DFT results

ferroelectric orthorhombic hafnium dioxide by HSE06@PBE -> computed band gap 6.30 eV; vs experiment: HfO2 (phase not stated): band gap = 5.68 eV
CdCl2-type magnesium dichloride, 2D form, 1-layer by PBE+D3(BJ) -> VBM depth below vacuum 8.23 eV
HfTi3O8 in C2/m, Ga substituting for Ti (site 2 of 2), 8.33% Ga by PBEsol -> cell parameter a 9.277 angstrom, lattice constant b 6.030 angstrom, lattice parameter c 4.654 angstrom, mean distance between the dopant and its 6 nearest neighbours 1.990 angstrom, lattice volume change on a per-atom basis 0.124 %
indium metal (In) in I4/mmm by r²SCAN -> ρλ along the c-axis 7.237 10⁻¹⁶ Ω m²
Co2Ni2Cu in R-3m, (10-11) surface, 8.5 Å film by LDA -> density of states within about 0.2 eV of the Fermi energy 1.245 states/eV per atom, spin polarization near the Fermi level -72.18 %, maximum atom-resolved spin moment 1.779 μ_B
La2Co2O3Se2 in I4/mmm, (100) surface, 6.0 Å film by LDA (remark: not the ground state) -> magnetization M 0.31 μB per atom
intermetallic Ni2Cu3 in R-3m by PBEsol -> cell parameter a 2.481 angstrom, lattice parameter c 30.54 angstrom
MgZnHf4N6I2 in I4/mmm by r²SCAN -> density ρ 9.035 g cm⁻³, ⟨dNN⟩ 2.281 angstrom, cell parameter a 4.482 angstrom, lattice parameter c 20.88 angstrom, mean separation ⟨d⟩ between magnesium and its 6 closest neighbors 2.208 angstrom, mean separation ⟨d⟩ between zinc and its 6 closest neighbors 2.235 angstrom
WSSe in R3m, 2D form, 3L by HSE06@PBE -> computed band gap 0.98 eV; vs experiment: WSSe (R3m): optical gap = 1.77 eV (film, 1 layer, 295 K, micro-photoluminescence peak)
chalcopyrite magnesium silicon diphosphide, neutral Si on the P site, simulation box of 32 atoms by r²SCAN -> total spin moment ms of the cell 1 μ_B, maximum atom-resolved spin moment 0.212 μ_B
InAlAs2 in P3m1, (11-20) surface, 4.1 Å film by LDA -> E_surf 0.60 J/m^2
intermetallic AuInSn2 (110) surface in P4/mmm, slab thickness = 4.8 Å by PBEsol -> workfunction 4.27 eV
Zr4Co4BiSb3 in P-43m by PBE -> cell parameter a 6.128 angstrom
SnGe7 in P3m1 by PBEsol -> cell parameter a 4.091 angstrom, lattice parameter c 13.45 angstrom
GaTe, sheet by PBE -> conduction band minimum below the vacuum level 3.88 eV
intermetallic Ag3Cu3Sn2 in Pmm2, In substitutional on Sn (site 2 of 2), with 25% indium by PBEsol (remark: doubtful) -> density of states within about 0.4 eV of the Fermi energy 0.247 states/eV per atom